Computed values

Q: What does r²SCAN+rVV10 give for Al2SbAs (P-4m2)?
A: The volume is 25.8 Å³ per atom.

Q: What does r²SCANh give for CuInSSe (I2_12_12_1)?
A: The volume is 22.8 Å³ per atom.

Q: What does r²SCAN+rVV10 give for Cd4MnTe5 (I-4)?
A: The volume is 33.9 Å³ per atom.

Q: What does r2SCAN give for AlLiS2 (I-42d)?
A: The volume is 19.8 Å³ per atom.

Task: estimate the r²SCAN+U result for F48Gd7LuV8 (Fm-3m).
Answer: volume 17.8 Å³ per atom

Q: What does r2SCAN give for AlB6V2 (P6/mmm)?
A: The volume is 8.0 Å³ per atom.

Experimentally, KS2Tb (R-3m) has a volume of 25.94 Å³/atom (295 K, diffraction).
Q: What does rev-vdW-DF2 give for KS2Tb (R-3m)?
A: The volume is 25.6 Å³ per atom.

Task: estimate the r2SCAN result for Co3InS2Sn (R-3m).
Answer: volume 15.4 Å³ per atom